With LDA, we obtain for cubic BiTe in No. 225 a volume of 32.4 A^3/atom. Experiment gives BiTe (Fm-3m) a volume of 33.85 Å³/atom (diffraction).
With PBE, we obtain for rhombohedral Ga₇N₄As₃ in No. 160 a volume of 16.5 A^3/atom.
Calculations on rhombohedral ordered Mg₀.₅Cd₀.₅S in No. 166 with r²SCAN yield a volume of 19.0 A^3/atom.
Calculations on trigonal W₂Mo₂S₇Se in No. 156 (ε_biax = -1.5% in the (0001) plane) with MACE-MPA-0+D3(BJ) (machine-learned potential) yield a volume of 17.7 A^3/atom.
With PBE, we obtain for orthorhombic ordered Hf₀.₂₅Zr₀.₇₅O₂ in No. 25 a volume of 11.5 A^3/atom.
With PBEsol, we obtain for trigonal TaSiC₂ in No. 156 (pressurized to 6 GPa) a volume of 11.8 A^3/atom.
With PBE, we obtain for tetragonal NbBi in No. 109 a volume of 23.3 A^3/atom.
Calculations on hexagonal YCrGe₃ in No. 194 with PBEsol yield a volume of 17.4 A^3/atom.
With PET-MAD-S 1.6 (machine-learned potential), we obtain for PX-phase PbTiO₃ a volume of 14.7 A^3/atom. Experimentally, it has a volume of 14.65 Å³/atom (293 K, diffraction).
Calculations on orthorhombic YMnCo in No. 74 (ε_biax = +1% in the (001) plane) with PBEsol yield a volume of 15.3 A^3/atom.
With PET-MAD-S 1.6 (machine-learned potential), we obtain for tetragonal Na₂Ni₂CS in No. 99 (ε_biax = -2% in the (001) plane) (remark: doubtful: it relaxed to a cell whose proportions differ from the given one's by over 8%) a volume of 17.9 A^3/atom.
Calculations on rhombohedral BiAlO₃ in No. 160 (ε_biax = -1.2% in the (0001) plane) with r²SCAN yield a volume of 10.9 A^3/atom.